Simulation summary

[N12] V2WSi2 (P4/mbm, #127), (100)-oriented surface, t_film = 9.7 Å: vacuum work function = 4.4 eV
[HSE06] ordered K2CuAs0.5Sb0.5 (Amm2, #38): heat of formation = -0.4 eV/atom
[PBEsol] Zr2Ti3NbN6 (P3m1, #156), Sn_Zr center (site 1 of 2), 1-in-8 replacement: density of electronic states g(E) within roughly 0.4 eV on either side of the Fermi level = 0.390 states/eV per atom
[r2SCAN] Ti8CN4 (R-3m, #166), neutral V_N center (site 2 of 2), 26-atom supercell: avg. 1NN radial relaxation around the defect (+ outward, − inward) = 0.046 angstrom, max. displacement of host atoms = 0.073 angstrom
[HSE12] L12 CoPt3, Li_Pt center, 1-in-24 replacement: density of electronic states g(E) within roughly 0.4 eV on either side of the Fermi level = 0.439 states/eV per atom, electron spin polarization in an energy window around E_F = -8.14 %, total spin moment per cell = 24.62 μB, maximum site-projected spin moment = 2.521 μB
[r2SCAN+rVV10] Mn2SnS6 (C2/m): lattice parameter along the a axis = 13.10 angstrom, lattice constant b = 3.482 angstrom, lattice constant c = 8.171 angstrom
[PBEsol] Ga5Al2PAs6 (I-4m2, #119), neutral P_i center, 28-atom supercell (remark: doubtful): total spin moment per cell = 0.363 μB, maximum site-projected spin moment = 0.059 μB
[PBEsol] Ca3NiGa3 (P-1), Zr substituting for Ca (next to 6 Ga and 2 Ni), 1 in 12: density of electronic states g(E) within roughly 0.4 eV on either side of the Fermi level = 0.637 states/eV per atom
[r2SCAN+SOC] Ru2NiCu (P4/mmm, #123), neutral V_Cu center, 36-atom supercell: density of electronic states g(E) within roughly 0.4 eV on either side of the Fermi level = 1.179 states/eV per atom
[HSE06] LaH2Cl, neutral V_H center (6-fold site) in a sheet, 72-atom host supercell, chemical potentials taken from the elemental phases (remark: doubtful: it includes the strain energy of another functional's geometry): formation enthalpy = 1.1 eV
[r2SCAN] Mo2RhPt (P4/mmm, #123), neutral B_i center, 32-atom host supercell, chemical potentials taken from the elemental phases: formation enthalpy = 0.7 eV
[r2SCAN] MgCd3Hg2Te6 (P3m1, #156), Ag_Cd center (site 1 of 3), 1-in-9 replacement: lattice parameter along the a axis = 4.606 angstrom, lattice constant c = 22.77 angstrom, average nearest-neighbor distance at the 4-coordinate dopant site = 2.779 angstrom, ΔV/V (per-atom volumes) = -0.735 %
[MACE-MPA-0 (machine-learned potential)] Ir3Zn (P-6m2, #187), (11-20)-oriented surface, t_film = 6.8 Å: E_surf = 2.3 J/m²
[PET-MAD-S 1.6 (machine-learned potential)] Ag3CdHg2P3S12 (C2): B_0 = 32 GPa
[PBEsol] ordered GaAs0.125Sb0.875 (P2, #3): calculated energy of the lowest unoccupied state relative to the highest occupied state = 0.000 eV
[r2SCAN+D3(BJ)] ordered InTe0.5Se0.5 (P-3m1, #164), atomically thin sheet, 1L: heat of formation = -0.5 eV/atom
[TASK] Ti4C3O (Cmmm, #65), neutral V_O center, 32-atom supercell: density of electronic states g(E) within roughly 0.4 eV on either side of the Fermi level = 0.282 states/eV per atom
[r2SCAN] Rb4AuBr2Cl (P2/m): heat of formation = -1.7 eV/atom
[PBEsol] Y2HfO5 (C2/c), neutral Hf vacancy, 32-atom cell (remark: doubtful: the cell, or its vacuum, may be too small for this result): total spin moment per cell = 2 μB, maximum site-projected spin moment = 0.338 μB
[r2SCAN] CoNi2CuAl4 (R-3m, #166), neutral V_Cu center, 32-atom host supercell, chemical potentials taken from the elemental phases: formation enthalpy = 0.2 eV
[HSE12s] Sr3Al2Sn2 (Immm, #71), (100)-oriented surface, t_film = 11.1 Å: density of electronic states g(E) within roughly 0.2 eV on either side of the Fermi level = 0.638 states/eV per atom
[HSE06] ilmenite-type ZnSnO3 (R-3): calculated largest energy gap near the Fermi level = 3.357 eV, calculated energy of the lowest unoccupied state relative to the highest occupied state = 3.357 eV; vs experiment: optical gap = 3.7 eV (at an unstated temperature, by optical absorption)
[HSE06+D3(BJ)] ordered GaSe0.5S0.5 (P2/m, #10), atomically thin sheet, 2L: calculated lowest direct band-gap energy E_dir = 2.615 eV, hole eff. mass (directional harmonic avg.) = 3.813 m₀
[LDA] Hf4BN2 (Cmcm, #63), P_N center, 1-in-12 replacement (remark: doubtful: it includes the strain energy of another functional's geometry): substitution energy = 3.4 eV
[N12] AgAuS2 (C2/m, #12): calculated energy of the lowest unoccupied state relative to the highest occupied state = 0.000 eV
[HISS] SrCaNCl (R3m, #160), (11-20)-oriented surface, t_film = 3.7 Å: CBM depth below vacuum = 1.3 eV
[r2SCAN] Mg5ZnO6 (P-4m2, #115): cell volume per atom = 14 A^3/atom
[PBEsol] Sr2FeAlO6 (P4/mmm, #123): maximum site-projected spin moment = 2.364 μB
[r2SCAN] Ag3VS3Se (R3m, #160), Pb_Ag center, 1-in-12 replacement: substitution energy = -0.2 eV
[GAM] VTaO4 (P2_1/c, #14), (010)-oriented surface, t_film = 9.4 Å (remark: doubtful: it includes the strain energy of another functional's geometry): E_surf = 0.9 J/m²
[PET-OMat-S+D3(BJ) (machine-learned potential)] 4H-AgI (P63mc), sheet, 3 layers: cleaving energy = 0.3 J/m²
[r2SCAN] A15 Nb3Ge, Ni_Ge center, 1-in-8 replacement: substitution energy = 1.4 eV